crystal & symmetry & system & theory & remark & result & measured \\
\hline
NaAl2TaO6 & R-3 & - & r2SCAN & doubtful & electron band mass 1.95 m0 & - \\
Zr5Mn3 & P4/mmm & on the lattice of Ta5Mn3 & r2SCAN & - & average distance from each atom to its closest neighbor 2.619 Å; first-shell ⟨d⟩ at the Zr site 2.889 Å & - \\
VSc₂AsO₈ & Amm2 & +0.75% isotropic strain within the (001) plane & GW (G₀W₀@PBEsol) & - & calculated bandgap energy 5.64 eV & - \\
rhombohedral Al₄C₃ & R3̄m & strained +1.12% in shear between [0001] and [112̄0] & HSE06 & doubtful & electron band mass 0.34 m0 & - \\
KFr₃Br₄ & Cmmm & +3% [010] uniaxial strain & HSE06 & - & calculated bandgap energy 4.85 eV & - \\
TiBi2Sb & Cmc21 & - & HSE06 & - & incompressibility 70 GPa & - \\
PbSi₈C & R3m & - & SCAN & doubtful & density of states N(E) averaged over approximately E_F ± 0.2 eV 0.178 states/eV per atom & - \\
Co₇Fe & P6̄m2 & - & SevenNet-l3i5 (machine-learned potential) & - & heat of formation -0.02 eV atom⁻¹ & - \\
HfTi₂SrO₆ & P4/mmm & at 6 GPa & r2SCAN & - & a 3.841 Å; c-axis lattice parameter 7.584 Å; ρ 6.796 g/cm^3; average distance from each atom to its closest neighbor 2.045 Å; shortest Sr–neighbor distance in the first coordination shell 2.716 Å; longest Sr–X distance (X = first-shell neighbor) 2.874 Å & - \\
MgSe2 & R-3m & - & WC & - & density of states N(E) averaged over approximately E_F ± 0.2 eV 0.122 states/eV per atom & - \\
AlCoRhMn & F4̄3m & - & HSE06 & - & C44 90.40 GPa; highest spin magnetic moment among all atomic sites 4.021 μB; Hill-averaged Poisson ratio 0.276; v_L (polycrystal) 5.561 km s⁻¹; aggregate shear-wave velocity V_S 3.094 km s⁻¹; elastic-constant Debye temperature T_D 432.5 K & - \\
LiFeBr2I2 & C2 & - & PBEsol & - & highest spin magnetic moment among all atomic sites 3.568 μB & - \\
FeVO4 & Cmmm & - & PET-OMat-S (machine-learned potential) & - & V/N 10.5 Å³/atom & FeVO4 (Cmcm): volume 11.86 Å³/atom (diffraction) \\
SiPd2 & I4/mmm & +2.25% shear strain between [100] and [001] & PBEsol & doubtful & average Fermi velocity 7.891 10⁵ m/s & - \\
Cd₄HgS₃Se₂ & Imm2 & - & PET-MAD-S 1.6 (machine-learned potential) & - & heat of formation -0.68 eV atom⁻¹ & - \\
C₁₆H₁₁ClO & P1 & -0.5% isotropic strain within the (001) plane & CAM-B3LYP & - & calculated bandgap energy 5.78 eV & - \\
Y₄SiGeTe₂ & Cmmm & - & PBEsol & - & V/N 26.1 Å³/atom & - \\
Mn2IrCo2PdGa2 & P-4m2 & at 2 GPa & r2SCAN & - & calculated bandgap energy 0.00 eV & - \\
VBaAs₂O₈ & C2/m & - & r2SCAN & - & V/N 14.4 Å³/atom & VBaAs2O8 (P21/c): volume 13.99 Å³/atom (diffraction) \\
TiPtNi2Si4 & Pm & - & PET-OMat-S (machine-learned potential) & - & heat of formation -0.48 eV atom⁻¹ & - \\
C11H17NO3 & P1 & - & HSE06+BSE & - & ground-state direct-exciton binding energy 2.076 eV; lowest bright exciton energy 4.004 eV; real part of the complex refractive index at 589 nm with excitonic effects 1.712 & - \\
Cs₂O & R3̄m & - & r²SCAN+D3(BJ) & - & heat of formation -1.19 eV atom⁻¹ & Cs2O (hexagonal, R-3m): formation enthalpy -346 kJ/mol (298 K) \\
SnRb₂ClBr₅ & I4mm & - & r2SCAN & - & V/N 33.7 Å³/atom & - \\
Zn₂ZrHf₅O₂ & Amm2 & at 16 GPa & r2SCAN & - & density of states N(E) averaged over approximately E_F ± 0.2 eV 0.555 states/eV per atom & - \\